formula  space group  system  theory  remark  result  expt.
C54 TiSi2  -  Mn dopant on a Ti site, under -3% of biaxial strain in the (010) plane, 1 in 12  PBE  doubtful: the average over energy may be far from the value at the Fermi level itself, and can even change the other way  DOS within ~0.4 eV of EF 0.346 states/eV per atom  -
anatase TiO2  I41/amd  -  PET-MAD-S 1.6 (machine-learned potential)  -  volume per atom 11.3 Å^3/atom  volume 11.36 Å³/atom (diffraction)
SnSi3  R3m  (11-20) surface, 4.1 Å film, hydrogen-capped  PBE  -  ionization potential 5.10 eV  -
3R-CuInO2  -  neutral In on the Cu site, under -2% of biaxial strain in the (0001) plane, 28-atom cell, from the pure elements  PBE+D4  doubtful: it includes the strain energy of another functional's geometry  E_form -0.25 eV  -
Heusler LiAg2In  -  -  PBE  -  lattice parameter along the a axis 6.636 Å; density 7.671 g/cm³; average nearest-neighbor distance 2.873 Å; minimum distance between any two atoms 2.873 Å  a = 6.57 Å (diffraction)
Ti3CN2  P-3m1  neutral Ti vacancy (next to 3 C and 3 N), 24-atom cell  TPSS  -  DOS within ~0.4 eV of EF 0.243 states/eV per atom  -
vulcanite CuTe  Pmmn  free-standing 2D crystal, 2 layers  rev-vdW-DF2  -  electron work function 4.68 eV  -
Ti2V2SiGe3  Fmm2  -  PBE  -  formation enthalpy -0.31 eV atom⁻¹  -
MgO  -  (001)-oriented slab, about 10 Å thick, with Ge for the outermost Mg  HSE06  -  calculated smallest direct gap 3.422 eV  -
triclinic BiSb5S4Te5  P1  -  r2SCAN+D3(BJ)  -  lattice parameter along the a axis 4.118 Å; lattice parameter b 10.12 Å; cell length c 11.35 Å  -
(010) orthorhombic Al3As2Sb surface  Imm2  18.8 Å film  PBE+D3(BJ)  -  ionization potential 4.90 eV  -
rock-salt TiN  Fm-3m  (110) surface, 6.0 Å film  WC  -  DOS within ~0.2 eV of EF 0.542 states/eV per atom  -
(10-10) wurtzite CdTe surface  -  4.0 Å film  PBEsol  -  conduction band minimum below the vacuum level 3.55 eV  CdTe (zinc blende, F-43m): electron affinity 4.28 eV (300 K)
(10-10) hexagonal NaSnSb surface  P63mc  14.9 Å film  PBE  -  electron work function 4.20 eV  -
HfTa  R-3m  (11-20) surface, 7.6 Å film  PBEsol  -  E_surf 2.19 J m-2  -
orthorhombic Ta3CN2  Amm2  -  PBE  -  volume per atom 11.8 Å^3/atom  -
cubic Na4TaNb3O12  Im-3m  -  SevenNet-0 (machine-learned potential)  -  formation enthalpy -2.48 eV atom⁻¹  -
CaNi2Si2  I4/mmm  (100) surface, 4.0 Å film  PBE  -  E_surf 1.32 J m-2  -
(11-20) trigonal Sn2GePb surface  P3m1  9.2 Å film  PBE  -  average nearest-neighbor distance 2.763 Å; film thickness measured between the outermost atomic centers 7.032 Å; minimum distance between any two atoms 2.641 Å  -
TaNbAl6  C2/m  Zn substituting for Al (next to 8 Al, 2 Nb and 2 Ta), 1 in 18  SevenNet-l3i5 (machine-learned potential)  -  substitution energy E_sub 0.47 eV  -
tetragonal TiMoAl6  P4/mmm  W dopant on a Ti site, under -1.2% of biaxial strain in the (001) plane, 1 in 4  PBEsol  -  DOS within ~0.4 eV of EF 0.344 states/eV per atom  -
1T-HfS2  P-3m1  sheet, 4 layers  optB88-vdW  -  hole eff. mass (directional harmonic avg.) 2.329 m_e  -
W2Te3S  -  sheet  PET-OMat-S (machine-learned potential)  -  formation enthalpy -0.22 eV atom⁻¹  -
ZrAs2S6  P42/m  -  PBE  -  C44 3.91 GPa; highest Γ-point phonon frequency of the simulation cell 443.6 cm⁻¹; polycrystalline Poisson's ratio ν (Hill average) 0.287; longitudinal sound velocity vl (polycrystalline) 2.867 km/s; shear sound speed (polycrystalline) 1.567 km/s; ΘD (elastic) 169.0 K  -
orthorhombic ordered TiGa0.5Al0.5  Pmmm  -  PBEsol+SOC  -  DOS within ~0.2 eV of EF 0.817 states/eV per atom  -
orthorhombic ordered Sn0.5Si0.5O2  C2221  -  PBE0@PBE  -  calculated bandgap energy 5.66 eV  -
wurtzite AlN  -  neutral N vacancy, under +1% of biaxial strain in the (0001) plane, 36-atom cell, Al-rich  PBEsol  -  E_form 3.08 eV  -
monoclinic ordered In0.5Al0.5N  Cm  O dopant on a N site (site 4 of 6), 1 in 18  SevenNet-l3i5 (machine-learned potential)  -  substitution energy E_sub -2.38 eV  -
(111) bcc In surface  -  5.5 Å film  WC  doubtful: it includes the strain energy of another functional's geometry  E_surf 0.45 J m-2  In (I4/mmm): mean surface energy 0.674 J/m² (high temperature, near melting point)
monoclinic ordered SnS1.5Se0.5  P2/m  Cl dopant on a Se site, 1 in 4  r2SCAN  doubtful: it includes the strain energy of another functional's geometry  substitution energy E_sub -0.38 eV  -
cubic RuPtAl2  Fm-3m  Ga dopant on an Al site, 25% Ga  r2SCAN  -  lattice parameter along the a axis 6.023 Å; avg. dopant–NN distance (8 neighbors) 2.612 Å; atomic volume change ΔΩ/Ω0 0.819 %  -
(110) cubic SrF2 surface  Fm-3m  4.1 Å film  PBE  -  ionization potential 6.64 eV  SrF2 (Fm-3m): ionisation energy 10.96 eV (printed as work function, counted from valence band top)